Crystal & Space group & Functional & Average volume per atom [A^3/atom] & experiment \\
\hline
gallium sesquitelluride & Fd-3, #203 & r2SCAN+rVV10 & 34.7 & - \\
Ir7CuGe8 & Pm, #6 & r²SCAN & 15.5 & - \\
WIr & Pnma, #62 & r²SCAN & 14.9 & WIr (Pmma): volume = 14.78 Å³/atom (diffraction) \\
Ni4GeO6 & Pmma, #51 & r2SCAN+U & 9.9 & - \\
Ga7As3O18 & P-1, #2 & r2SCAN+rVV10 & 9.9 & - \\
Ti12Tl5C8 & P-6m2, #187 & r²SCAN & 14.1 & - \\
NaLi2BO3 & Pmmn, #59 & r²SCAN & 9.5 & NaLi2BO3 (P21/c): volume = 9.78 Å³/atom (diffraction) \\
Li2Mg5Ti3O5N3F2 & P4/mmm, #123 & r2SCAN+rVV10 & 9.1 & - \\
ScPt3 & P6_3/mmc, #194 & r²SCAN & 15.9 & ScPt3 (Pm-3m): volume = 15.45 Å³/atom (diffraction) \\
NaInS2 & R-3m & r²SCAN & 20.9 & volume = 20.76 Å³/atom (diffraction) \\
LiCu4As2 & R-3m, #166 & r²SCAN & 14.8 & - \\
Ti2BC & Pmma, #51 & r²SCAN & 10.6 & - \\
Ru8ZnGa23 & C2/m, #12 & r²SCAN & 17.5 & - \\
Bi16TiSi11O47(O2) & P1, #1 & HSE06 & 14.8 & - \\
SrRuGe & P4/nmm, #129 & r2SCAN+rVV10 & 22.8 & - \\
Sm3BCN4 & Imm2, #44 & r²SCAN & 12.6 & - \\
ZnMoN2 & P6_3/mmc, #194 & r²SCAN & 9.9 & - \\
Ba3SbN & Cmcm & r²SCAN & 36.0 & - \\
Ti3Ga2Sn & Immm, #71 & r²SCAN & 16.7 & - \\
silicon(IV) sulfide & C2/c, #15 & r²SCAN & 24.2 & SiS2 (I-42d): volume = 21.34 Å³/atom (diffraction) \\
Sn3Ta5O15 & Pc, #7 & r²SCAN & 14.0 & - \\
tungsten sulfide selenide & P-3m1, #164 & r2SCAN+rVV10 & 19.4 & - \\
Sc2BiSb & P4/mmm, #123 & r²SCAN & 26.3 & - \\
RbMg6(BF4)F12 & C2/m & r²SCAN & 13.4 & - \\
L12 NbRu3 & - & r²SCAN & 14.5 & - \\
dicalcium diarsenate & P4_12_12, #92 & r²SCAN & 13.4 & - \\
KCa6V4O17 & C2/m, #12 & r2SCAN+U & 15.1 & - \\
red copper oxide & C2/m, #12 & r2SCAN+U+rVV10 & 12.8 & Cu2O (Pn-3m): volume = 12.96 Å³/atom (diffraction) \\
Ba3Zr2S7 & Pnma & r2SCAN+rVV10 & 26.4 & Ba3Zr2S7 (I4/mmm): volume = 26.55 Å³/atom (295 K, diffraction) \\
Cd2Pt3S8 & R-3m, #166 & r²SCAN & 20.6 & - \\
Cu2NiAl & F-43m & r²SCAN & 11.7 & - \\
NaAu3Hf2O6 & C2/m, #12 & r²SCAN & 14.6 & - \\